Computed values

HSE06 run on MgSb₂Te₄ in R-3m, rhombohedral finished: calculated E_gap = 0.57 eV
HSE06 run on SiS2 in Pna21 finished: calculated E_gap = 4.20 eV
r2SCAN+rVV10 run on TaK₃O₄ in P2/c, monoclinic finished: calculated E_gap = 4.40 eV
DD-r2SCANH with spin-orbit coupling run on Mo₃B₂S₉ in P-62m, hexagonal finished: calculated E_gap = 1.84 eV
HSE06 run on Au₆Sc₅LuSb₈ in R3m, rhombohedral finished: calculated E_gap = 0.00 eV
HSE06 run on BaZnHBO₃ in P-6, hexagonal finished: calculated E_gap = 5.08 eV
DD-r2SCANH with spin-orbit coupling run on marcasite FeTe2 in Pnnm finished: calculated E_gap = 0.75 eV; vs experiment: band gap = 0.35 eV (electrical transport)
r²SCAN run on Au₂Cu₆BaTe₃ in P4mm, tetragonal finished: calculated E_gap = 0.00 eV
an optimally tuned hybrid with spin-orbit coupling run on NiAs₂S₄ in P2₁/c, monoclinic finished: calculated E_gap = 1.71 eV
r2SCAN+U run on MoFeO₄ in P-1, triclinic finished: calculated E_gap = 1.29 eV
HSE06 run on InThBaP₃ in Cmcm, orthorhombic finished: calculated E_gap = 1.21 eV
HSE06 run on Ag2InAlO4 in P-3m1 finished: calculated E_gap = 2.08 eV
r2SCAN+rVV10 run on Te₄S in P3₂21, trigonal finished: calculated E_gap = 0.71 eV
HSE06 run on LaAgTi2O6 in R32 finished: calculated E_gap = 2.96 eV
HSE06 run on Nb₄InTl₃O₈F₈ in P1, triclinic finished: calculated E_gap = 3.36 eV
HSE06 run on GaSi₂Se in P-3m1, trigonal finished: calculated E_gap = 1.54 eV
HSE06 run on delafossite AlAuO₂ in R-3m, rhombohedral finished: calculated E_gap = 1.83 eV
r²SCAN run on FeNiPtCu in Pmmm finished: calculated E_gap = 0.00 eV
HSE06 run on Re₂BeO₈ in P-3m1, trigonal finished: calculated E_gap = 5.01 eV
HSE06 run on InBiSi₂Te₆ in R3, rhombohedral finished: calculated E_gap = 1.30 eV
HSE06 run on Pb₂AgLi₃Te₄ in P-3m1, trigonal finished: calculated E_gap = 1.71 eV
r2SCAN+U run on V2W2O11 in Pnma, no spin finished: calculated E_gap = 2.69 eV
HSE06 run on CdMg₁₁O₁₂ in P4/mmm, tetragonal finished: calculated E_gap = 2.93 eV
r2SCAN+rVV10 run on PtLuN in F-43m, cubic finished: calculated E_gap = 0.00 eV
r²SCAN run on Be₂Os in I4/mmm, tetragonal finished: calculated E_gap = 0.00 eV; vs experiment: Be2Os (P63/mmc): band gap = 0 eV (a metal, no gap)
HSE06 run on FeSeS in Pmn2₁, orthorhombic finished: calculated E_gap = 1.77 eV
HSE06 run on CdZnSb4 in P41 finished: calculated E_gap = 1.17 eV
r2SCANh run on In₁₁AuRb₈ in R-3c, rhombohedral finished: calculated E_gap = 1.11 eV
DD-r2SCANH with spin-orbit coupling run on BeMgAg₄Si₂Se₈ in P-4, tetragonal finished: calculated E_gap = 2.59 eV
r²SCAN run on MgSiF₆ in P312, trigonal finished: calculated E_gap = 8.95 eV
r2SCANh run on MgSiAs₂ in Pna2₁, orthorhombic finished: calculated E_gap = 2.23 eV; vs experiment: MgSiAs2 (I-42d): optical gap = 1.83 eV (at an unstated temperature)
G0W0 with spin-orbit coupling run on Bi2GeS4 in R-3m finished: calculated E_gap = 0.61 eV